First-principles data

r2SCAN+D3(BJ) predicts that AgAu3 (I4/mmm) has a basal-plane ρλ of 9.769 10⁻¹⁶ Ω m² and a product of resistivity and electron mean free path along the c direction of 9.100 10⁻¹⁶ Ω m².
r2SCAN+D4 predicts that Zn7MgS2O6 (P3m1) has a hole eff. mass (directional harmonic avg.) of 0.645 m₀.
HSE06 hybrid DFT gives SnCa6Se2S6 (Fm-3m) a calculated smallest direct gap of 2.138 eV.
PET-OMat-S (machine-learned potential) gives GaIn4As3Sb2 (R3m) (at 6 GPa) (remark: without LO-TO splitting) a highest-frequency Γ mode without LO–TO splitting of 234 cm-1.
HISS gives CrBi2CuO6 (C2/m) an atomic volume of 11.9 A^3/atom.
GGA-PBEsol predicts that AlInPt2Cd4 (P-6m2) has a formation energy of -0.35 eV per atom.
HSE06 hybrid DFT gives Sn2CGe (P63mc) (-3.6% biaxial strain in the (10-10) plane, other dimensions held) a near-Fermi-level density of states (DOS, window half-width ≈ 0.2 eV) of 0.097 states/eV per atom, an E_strained − E_unstrained of 37.86 meV per atom and an average in-plane normal stress (+ tensile, − compressive) of -8.455 GPa.
PET-OMAD-S (machine-learned potential) gives TiHfN2O (I4mm) (+0.8% biaxial strain in the (110) plane) an E_strained − E_unstrained of 2.158 meV per atom and an average in-plane normal stress (+ tensile, − compressive) of 2.764 GPa.
PET-OMAD-S (machine-learned potential) gives Cu2SnS3 (Imm2) an atomic volume of 19.5 A^3/atom. In experiments on Cu2SnS3 (Cc), the volume is 20.11 Å³/atom (diffraction).
PET-OMAD-S (machine-learned potential) gives Na2PbSnCl6 (R3) a c44 of 7.54 GPa, a Poisson's ratio (Voigt–Reuss–Hill average) of 0.404, a longitudinal wave velocity of the polycrystalline aggregate of 2.694 km s⁻¹, an isotropic aggregate VS of 1.081 km s⁻¹ and a Debye temperature ΘD from the average sound velocity of 119.9 K.
r2SCAN+SOC gives TiNbSi2 (Amm2) a near-Fermi-level density of states (DOS, window half-width ≈ 0.2 eV) of 0.565 states/eV per atom and a Fermi velocity averaged over the Fermi surface of 3.913 10⁵ m/s.
PET-OMAD-S (machine-learned potential) predicts that gallium monophosphide (GaP) (P42/mnm) has a Hill shear modulus of 34.80 GPa, a Hill Young's modulus EH of 90.17 GPa, a total energy per atom referenced to the zinc-blende (B3) structure of 81.50 meV per atom, a Poisson's ratio (Voigt–Reuss–Hill average) of 0.296, an empirical Vickers hardness estimate of 5.255 GPa and a longitudinal wave velocity of the polycrystalline aggregate of 5.511 km s⁻¹. When GaP (F-43m) is measured, the shear modulus is 56.5 GPa, the Young's modulus is 140 GPa, the Poisson's ratio is 0.31 (single crystal), the Knoop hardness is 9.5 GPa and the longitudinal speed of sound is 6.32 km/s (298 K).
MACE-MPA-0 (machine-learned potential) predicts that In2CuZr (P4/mmm) (on the lattice of ZrAgIn2) has a lowest zone-center optical phonon frequency (negative if imaginary) of -33.98 cm-1.
HISS gives ZrCu4S4 (I-42m) (-1.6% biaxial strain in the (110) plane) a calculated smallest direct gap of 3.249 eV.
GGA-PBEsol gives BaSnO3 (R-3c) (remark: doubtful) an εs of 22.2. Experimentally, BaSnO3 (cubic perovskite, Pm-3m) has a static permittivity of 18.
SG4 gives AgRhS2 (P-3m1) a c44 of 3.49 GPa and a Poisson's ratio (Voigt–Reuss–Hill average) of 0.446.
DFT-LDA predicts that ordered Sn0.5Ge0.25Si0.25 (Pmm2) (at 1 GPa) has a near-Fermi-level density of states (DOS, window half-width ≈ 0.2 eV) of 0.057 states/eV per atom.
rSCAN predicts that Pd3Fe (R-3m) has a magnetic moment per atom of 1.11 μ_B/atom. In the lab, Pd3Fe (Pm-3m) shows a saturation moment per atom of 1.09 μB (experimental moment per formula unit).
LDA (VWN) predicts that Ga5Mg (P-62m) has a calculated band gap of 0.00 eV.
TM gives AuPt5 (P4/mmm) (at 10 GPa) a near-Fermi-level density of states (DOS, window half-width ≈ 0.2 eV) of 1.400 states/eV per atom.
DFT-LDA predicts that Nb2Ba2O7 (C2/m) (-1.5% uniaxial strain along [010]) has an E_strained − E_unstrained of 0.184 meV per atom and a σ_uniaxial (tensile > 0) of -0.191 GPa.
r2SCAN+D3(BJ) gives C3H12GaN (R3m) (remark: doubtful: two programs disagree under rVV10) a lowest zone-center optical phonon frequency (negative if imaginary) of -34.84 cm-1.
DFT-LDA predicts that PtIrSi (F-43m) has a near-Fermi-level density of states (DOS, window half-width ≈ 0.2 eV) of 0.281 states/eV per atom, a Fermi velocity averaged over the Fermi surface of 10.98 10⁵ m/s, a Hill shear modulus of 101.8 GPa, a Hill Young's modulus EH of 271.7 GPa, a c11 of 508.7 GPa and a c12 of 156.7 GPa.
optB88-vdW predicts that Ta3NbW2Zn2 (I4mm) has a calculated band gap of 0.00 eV.